1. ordered Hg0.5Zn0.5S0.5Se0.5 in P3m1, -0.8% biaxial strain parallel to (0001): DFT-PBEsol lattice constant a 4.012 Å, unit-cell parameter c 13.57 Å, ρ 6.619 g/cm3, avg. NN distance r_NN 2.441 Å, minimum first-shell distance around Hg 2.504 Å, largest Hg–ligand distance in the first coordination shell 2.616 Å
2. Ag3BO3 (silver(I) orthoborate) in R32: DFT-r2SCAN calculated E_gap 0.00 eV
3. In6SbAs5 in P3m1, -1% axial strain in the [0001] direction: PBE+D3(BJ) cell volume per atom 29.7 A^3/atom
4. GaY5N6 in P-6m2: DFT-PBEsol cell volume per atom 16.0 A^3/atom
5. GaSc2BN4 in P3m1, with the lattice vectors of GaAl2BN4: DFT-PBEsol avg. NN distance r_NN 1.741 Å, mean bond length between the Sc site and its 4 nearest neighbours 1.928 Å
6. CdAg in Pm-3m: DFT-PBE cell volume per atom 19.3 A^3/atom [experimental value: volume 18.46 Å³/atom (diffraction)]
7. TiCo6Ge6 in P6/mmm, -2% biaxial strain parallel to (11-20): DFT-PBEsol DOS within ~0.4 eV of E_F 0.753 states/eV per atom, strain energy 14.51 meV atom⁻¹, half-trace of the in-plane stress tensor (compression negative) -9.294 GPa
8. Ti4AlN3 in P63/mmc, -1.6% biaxial strain in the (0001) plane: CHGNet 0.3.0 (machine-learned potential) cell volume per atom 11.3 A^3/atom [experimental value: unstrained Ti4AlN3 (P63/mmc): volume 11.33 Å³/atom (diffraction)]
9. Ga3PAs2 in Cm, ordered, space group Cm, 50% unlike pairs: PBE+D3(BJ) (remark: doubtful: it includes the strain energy of another functional's geometry) total energy with respect to the Cm configuration with 44% unlike-atom pairs -1.690 meV atom⁻¹
10. ordered Cd0.25Hg0.25Zn0.5S in P3m1, -2% biaxial strain parallel to (0001): Stillinger-Weber (force field) strain energy 7.989 meV atom⁻¹, half-trace of the in-plane stress tensor (compression negative) -2.824 GPa
11. Na2SiBrI5 in I4mm: DFT-r2SCAN lowest zone-center optical phonon frequency (negative if imaginary) -32.29 cm-1
12. 2H-YCuO2, at 6 gigapascals: DFT-PBE static dielectric constant κ 10.4
13. IrSb3 (iridium triantimonide) in Im-3, +0.8% axial strain in the [111] direction: vdW-DF-cx (remark: doubtful: the gap is so narrow that the bands may be crossed or inverted) calculated minimum direct energy gap 0.122 eV
14. CoNi3Si8 in R-3m: DFT-PBEsol (remark: doubtful: it includes the strain energy of another functional's geometry) formation energy per atom -0.49 eV per atom
15. Be2Zn3SeTe4 in Imm2: revPBE+D3 calculated minimum direct energy gap 1.923 eV
16. CuInSn2O6 in Pmm2: HSE03 total magnetic moment per atom 0.01 Bohr magnetons per atom
17. MgScGaO4 in R3m, -1.6% biaxial strain parallel to (0001): DFT-PBEsol strain energy 5.627 meV atom⁻¹, half-trace of the in-plane stress tensor (compression negative) -4.923 GPa
18. AgF in Pm-3m: SCAN cell volume per atom 13.1 A^3/atom [experimental value: AgF (Fm-3m): volume 14.89 Å³/atom (diffraction)]
19. monoclinic HfO2 in P21/c, -3% uniaxial strain along [100]: DFT-PBE cell volume per atom 11.6 A^3/atom [experimental value: unstrained HfO2 (P21/c): volume 11.53 Å³/atom (diffraction)]
20. Nb5S8, ultrathin sheet, both in-plane lattice constants changed by +3.2%: WC DOS within ~0.2 eV of E_F 0.463 states/eV per atom
21. Ru2B3 in P6_3/mmc, +0.5% biaxial strain parallel to (0001): PET-MAD-S 1.6 (machine-learned potential) (remark: without LO-TO splitting) highest optical phonon frequency at Γ 722 cm-1
22. ordered Hg0.5Zn0.5Se in P3m1: Stillinger-Weber (force field) (remark: without LO-TO splitting) highest optical phonon frequency at Γ 317 cm-1
23. CoAgAl in P3m1: DFT (LDA) total magnetic moment per atom 0.31 Bohr magnetons per atom
24. CuPt-ordered Ga0.5Al0.5As in R3m, +2.4% axial strain in the [0001] direction: DFT-PBEsol (remark: without LO-TO splitting) highest optical phonon frequency at Γ 350 cm-1